At the HSE06 hybrid DFT level, the (010) face of CdZn2S3 (space group No. 9) (5.9 Å slab) shows an electron affinity χ of 3.3 eV.
According to r2SCAN meta-GGA, Sr-site Sc (site 2 of 3) in Sr3Mn2FeO9 (space group No. 156) (sublattice concentration 1/9) has a substitutional energy of -1.3 eV.
According to r2SCAN meta-GGA, Sn-site Pb (6-fold site) in GdV6Sn6 (space group No. 191) (sublattice concentration 1/18) has a substitutional energy of 0.8 eV.
At the r2SCAN+D3(BJ) level, the (010) face of Cu2HgSiS3Se (space group No. 8) (11.6 Å slab) shows a valence band maximum below the vacuum level of 5.7 eV.
According to DFT-LDA, Sc4CNO2 (space group No. 139) has an average DOS within approximately ±0.4 eV of the Fermi level of 0.198 states/eV per atom.
At the r2SCAN meta-GGA level, ZrPd2In (space group No. 123) shows a unit-cell edge length a of 3.411 Å, a c of 6.342 Å, a D_calc of 9.428 g/cm3, an average distance from each atom to its closest neighbor of 2.855 Å and a shortest interatomic distance of 2.823 Å.
At the GGA-PBEsol level, TiAu9 (space group No. 12) shows a ΔEf of -0.1 eV atom⁻¹.
At the GGA-PBEsol level, a thin (11-20)-oriented layer of CaZrP2 (thickness ≈ 9 Å, indices referred to the ordered cell, Mg substituted for the outermost Ca) shows a work function Φ of 4.5 eV.
According to MS-PBEl, Hf3TaSiGe (space group No. 39) has an average DOS within approximately ±0.4 eV of the Fermi level of 0.404 states/eV per atom.
According to r2SCAN meta-GGA, the (11-20) face of BaCuZn2 (space group No. 160) (6.5 Å slab) has a calculated Eg of 0.0 eV.
At the DFT-LDA level, Mn2Au10AlIn (space group No. 139) (remark: doubtful: it includes the strain energy of another functional's geometry) shows a ΔEf of 0.0 eV atom⁻¹.
At the r2SCAN+D4+SOC level, the (110) surface of BaZnOS (space group Pca21) (10.2 Å film) shows an electron affinity χ of 1.9 eV.
At the BEEF-vdW level, zinc hexafluorostannate (ZnSnF6) (space group No. 148) (remark: doubtful: it includes the strain energy of another functional's geometry) shows a ΔEf of -2.5 eV atom⁻¹.
According to PBEsol+SOC, a neutral La vacancy in CaLaPTe (space group R3m) (28-atom cell) (remark: doubtful: the moment doesn't fit the electron count, so bands are partly filled on this k-mesh) has a total magnetic moment per cell of 2.064 μB, a largest atomic spin magnetic moment of 0.180 μB and a magnitude of the largest atomic orbital magnetic moment of 0.009 μB.
At the HSE06 hybrid DFT level, the (001) surface of TaNb11 (space group Immm) (14.8 Å film) (remark: doubtful: it includes the strain energy of another functional's geometry) shows an E_surf of 2.4 J m⁻².
At the SevenNet-l3i5 (machine-learned potential) level, Rh7Co2 (space group No. 162) (remark: not the ground state) shows a wavenumber of the lowest-lying optical phonon at the Brillouin zone centre (negative if imaginary) of 69.83 cm⁻¹.
At the HSE06 hybrid DFT level, HfFeGe (space group No. 129) (remark: doubtful: it includes the strain energy of another functional's geometry) shows a ΔEf of -0.2 eV atom⁻¹.
At the vdW-DF3-opt1 level, P-site As in LaPd5P (space group No. 123) (sublattice concentration 1/4) shows a substitutional energy of 0.4 eV.
At the MACE-MPA-0 (machine-learned potential) level, FeIr2Ni8 (space group No. 12) shows a Hill shear modulus of 105.4 GPa, a Young's modulus (Voigt–Reuss–Hill average) of 275.9 GPa, a Poisson's ratio (Hill) of 0.309, a longitudinal acoustic velocity (polycrystalline average) of 5.722 km s⁻¹, an aggregate shear-wave velocity VS of 3.008 km s⁻¹ and a θD^el of 440.0 K.
According to EAM (force field), Co4PtNi8 (space group No. 12) has a Hill shear modulus of 73.54 GPa, a Young's modulus (Voigt–Reuss–Hill average) of 195.0 GPa, a Poisson's ratio (Hill) of 0.326, a longitudinal acoustic velocity (polycrystalline average) of 5.252 km s⁻¹, an aggregate shear-wave velocity VS of 2.668 km s⁻¹ and a θD^el of 398.7 K.
At the r2SCAN+rVV10+SOC level, the (100) face of Ca2Pd2Bi (space group No. 127) (7.8 Å slab) shows a work function Φ of 2.9 eV.
According to HSE06 hybrid DFT, YMn2Ge2 (space group No. 139) has an average DOS within approximately ±0.4 eV of the Fermi level of 0.254 states/eV per atom, an electron spin polarization in an energy window around EF of -26.19 % and a largest atomic spin magnetic moment of 4.079 μB. When YMn2Ge2 (I4/mmm) is measured, the ordered moment is 2.23 μB (for Mn, 2 K, neutron powder diffraction).
According to HSE12, the (11-20) face of InSn (space group No. 187) (4.9 Å slab) (remark: doubtful: it includes the strain energy of another functional's geometry) has an E_surf of 0.4 J m⁻².
According to TM, AuIn2Sn2Sb (space group No. 166) (remark: doubtful: it includes the strain energy of another functional's geometry) has a ΔEf of 0.0 eV atom⁻¹.